r2SCAN run on chalcopyrite AlLiTe2 finished: V/N = 30 Å^3/atom
MACE-MPA-0 (machine-learned potential) run on Mg6GeO8 in Fm-3m finished: V/N = 10 Å^3/atom
r2SCANh+SOC run on Sc2TlInSe4 in P2/m finished: V/N = 26 Å^3/atom
SevenNet-0 (machine-learned potential) run on AlGa2Ni3 in P-3m1, trigonal finished: V/N = 12 Å^3/atom
PET-MAD-S 1.6 (machine-learned potential) run on Be3CdTe4 in I-42m, tetragonal finished: V/N = 25 Å^3/atom
rigid-ion Morse (force field) run on CrErO3 in Pnma, orthorhombic finished: V/N = 11 Å^3/atom [measured: volume 10.83 Å³/atom (diffraction)]
r2SCAN+rVV10 run on Cu7Si in Immm, orthorhombic finished: V/N = 11 Å^3/atom
r2SCAN run on Au3K2CsC6 in C2/m, monoclinic finished: V/N = 26 Å^3/atom